Simulation summary

Crystal & Space group & Case & Functional & Remark & Result & experiment \\
\hline
tetragonal zirconia & - & ε$_{biax}$ = +2.4% in the (001) plane & optB88-vdW & - & E$_{strain}$ 21.50 meV per atom; direction-averaged in-plane stress σ$_{ip}$ (positive for tension) 12.04 GPa & - \\
Pt$_{8}$GeSi$_{7}$ & Pm & - & DFT-PBE & - & shortest Si–neighbor distance in the first coordination shell 2.429 Å; largest Si–ligand distance in the first coordination shell 2.942 Å & - \\
Li$_{6}$S$_{2}$HBr & C2 & - & DFT-PBEsol & - & m$_{h}$* (harmonic average over directions) 1.322 m0 & - \\
Bi$_{2}$Te$_{2}$S & R$\bar{3}$m & - & PBE+D3(BJ) & - & mean atomic volume 30.6 Å^3/atom & volume = 32.29 Å³/atom (diffraction) \\
Sn$_{5}$Ge$_{3}$ & Cm & - & rev-vdW-DF2 & - & density of states within about 0.2 eV of the Fermi energy 0.097 states/eV per atom & - \\
GeSi$_{3}$ & Pm & - & DFT-HSE06 & - & computed smallest direct gap 1.225 eV & - \\
AlGaNP & P3m1 & - & DFT-PBEsol & - & formation energy per atom -0.52 eV per atom & - \\
Ca2Cd2O3S & P4/mmm & - & MACE-MPA-0 (machine-learned potential) & - & formation energy per atom -1.77 eV per atom & - \\
Sn$_{3}$PbBa$_{2}$O$_{9}$ & P4/mmm & - & MACE-MPA-0 (machine-learned potential) & - & elastic constant C$_{44}$ 79.27 GPa; VRH Poisson's ratio 0.252; longitudinal wave velocity of the polycrystalline aggregate 5.687 km/s; transverse acoustic velocity v$_{T}$ in polycrystalline form 3.274 km/s; Θ$_{D}$ (elastic) 444.6 K & - \\
VTa$_{2}$N$_{3}$ & P$\bar{6}$ & ε$_{biax}$ = -0.75% in the (0001) plane & DFT-PBEsol & doubtful & density of states within about 0.2 eV of the Fermi energy 0.184 states/eV per atom & - \\
BiF$_{4}$K & R$\bar{3}$m & - & DFT (LDA) & - & lowest q = 0 optical phonon frequency ν$_{opt}$ (minus sign if imaginary) 69.43 cm-1 & - \\
SnZnNiCo & P4mm & ε$_{biax}$ = +1.2% in the (001) plane & SCAN & - & magnetic moment per atom 0.33 μB per atom & - \\
Pb2HfZrO6 & I4mm & -2% biaxial strain in the (110) plane & PET-OMat-S (machine-learned potential) & - & mean atomic volume 14.3 Å^3/atom & - \\
Ga2AlAs3 & I-4m2 & +3% uniaxial strain along [110], other dimensions held & DFT-PBE & - & E$_{strain}$ 6.316 meV per atom; uniaxial stress σ (positive in tension) 2.925 GPa & - \\
Lu3MnFe2Sn6 & Cmmm & - & DFT-PBE & - & largest on-site spin moment 2.970 Bohr magnetons & - \\
AuAg2PdIn & R3m & -1.2% biaxial strain in the (0001) plane & MACE-MPA-0 (machine-learned potential) & - & mean atomic volume 18.4 Å^3/atom & - \\